Simulation summary

tetragonal ZrS (space group No. 129) | SevenNet-0 (machine-learned potential) | mean atomic volume: 18.4 Å^3/atom; vs measured: volume = 19.88 Å³/atom (diffraction)
hexagonal Al2CO (space group No. 187), (11-20) slab, 5.2 Å thin film | PBE | surface energy: 1.26 J/m²
rhombohedral CaPbTe2 (space group No. 166), (11-20) slab, 4.5 Å thin film | PBE0@PBE | ionization potential: 5.79 eV
Ti2NP (space group R-3m), (11-20) surface, 7.9 Å film | PBE | vacuum work function: 4.04 eV
monoclinic Al5Cu4Ni (space group No. 12) | SevenNet-0 (machine-learned potential) | compression modulus: 109 GPa
rhombohedral Bi2Se3 (space group R-3m) | PBE+D3(BJ) | ΔEf: -0.40 eV atom⁻¹; vs measured: formation enthalpy = -33.45 kcal/mol (298 K, thermochemical measurement)
hexagonal TaMoS2Se2 (space group No. 187), neutral Se-site vacancy, supercell size: 24 atoms, reference: pure elements | optB88-vdW | formation energy E_f: 2.93 eV
monoclinic Al3GaN2P2 (space group No. 6) | SCAN (remark: doubtful: it includes the strain energy of another functional's geometry) | ΔEf: -0.74 eV atom⁻¹
normal spinel Mg2TiO4 | r2SCAN | calculated largest Eg near the Fermi energy: 4.997 eV | calculated E_gap (HOMO-LUMO): 4.997 eV
wurtzite CdSe (space group P63mc) | PBEsol | ΔEf: -0.57 eV atom⁻¹; vs measured: formation enthalpy = -136 kJ/mol (hexagonal)
monoclinic Mo4S2SeTe5 (space group No. 6), neutral Te-site vacancy (site 5 of 5), 24 atoms per supercell | rev-vdW-DF2 | average outward displacement of the defect's nearest neighbors: -0.081 Å | largest host-atom relaxation distance: 0.100 Å
tetragonal Hg3SeTe2 (space group No. 119) | PET-OMat-S+D3(BJ) (machine-learned potential) | mean atomic volume: 33.3 Å^3/atom
monoclinic Hg2MgZn2S2Te3 (space group No. 6) | SevenNet-l3i5+D3(BJ) (machine-learned potential) | mean atomic volume: 27.9 Å^3/atom
monoclinic GeSiO4 (space group No. 7), (010) slab, 14.3 Å thin film | PBE | calculated band gap: 2.85 eV
ε-W2C, neutral C-site vacancy (site 1 of 2), 27 atoms per supercell | r2SCAN | average outward displacement of the defect's nearest neighbors: -0.046 Å | largest host-atom relaxation distance: 0.052 Å
orthorhombic TiCoCu2 (space group No. 47), (110) slab, 8.7 Å thin film | PBE | mean distance to the closest neighbouring atom: 2.410 Å | extent of the slab's atomic coordinates along the surface normal: 6.731 Å | min. internuclear distance: 2.367 Å
monoclinic WMoS2Te2 (space group No. 8) | PET-OMAD-S+D3(BJ) (machine-learned potential) | mean atomic volume: 20.0 Å^3/atom
RbAu (space group Pm-3m), (110) surface, 17.8 Å film | vdW-DF-C09 | E_vac − E_CBM: 2.07 eV
monoclinic Ga4AlAs5 (space group No. 8), (11-20) slab, 8.1 Å thin film | HSE06@PBE | calculated band gap: 1.65 eV; vs measured: Al0.2Ga0.8As (alloy, F-43m): band gap = 1.76 eV (film, low temperature, -400 mV bias, photocurrent onset)
monoclinic HfTiO4 (space group No. 11), N on the O site (next to 1 Ti), 1 out of 32 | PBEsol | ΔE_sub: 5.11 eV
orthorhombic ZrTiSi2 (space group No. 31), Hf on the Zr site, 25% Hf substitution | rSCAN | D(E) averaged from about 0.4 eV below to about 0.4 eV above EF: 0.336 states/eV per atom
NiAg2Cu3 (space group C2/m), (100) surface, 8.0 Å film | PBEsol | surface energy: 1.50 J/m²
thortveitite-type In2Si2O7, (110) slab, 15.7 Å thin film | PBEsol (remark: doubtful: it includes the strain energy of another functional's geometry) | surface energy: 1.09 J/m²
PdNiInSb (space group Pmn21) | optB88-vdW | D(E) averaged from about 0.2 eV below to about 0.2 eV above EF: 0.361 states/eV per atom
θ-TaN (space group P-6m2), (11-20) surface, 10.2 Å film | LDA | vacuum work function: 4.67 eV; vs measured: TaN (phase not stated): work function = 4.3 eV (film, approximate, gate metal)
Sn2GeSe6, sheet | HSE06+D3(BJ) | E_vac − E_CBM: 5.39 eV
cubic SrF2 (space group No. 225), neutral F-site vacancy, 24 atoms per supercell | PBEsol | average outward displacement of the defect's nearest neighbors: 0.021 Å | largest host-atom relaxation distance: 0.021 Å
rhombohedral MgB2TiO6 (space group No. 148), Cu on the Mg site, 25% Cu substitution | PBEsol | total magnetization of the cell: 0.998 μ_B | maximum site-projected spin moment: 0.639 μ_B
tetragonal SrCaTe2 (space group No. 123), (110) slab, 12.9 Å thin film | HSE06@PBE | calculated band gap: 2.68 eV
wurtzite MgO (space group P63mc), (10-10) surface, 14.3 Å film | HSE06 | calculated minimum direct band gap: 4.522 eV; vs measured: bulk MgO (Fm-3m): band gap = 8.0 eV (probably optical gap)
MnPtSb (space group F-43m), (110) surface, 4.4 Å film | r²SCAN+rVV10 | net spin moment: 1.42 Bohr magnetons per atom
HfCl4 (space group P2/c) | PBE+D3(BJ) | static dielectric constant ε0: 5.6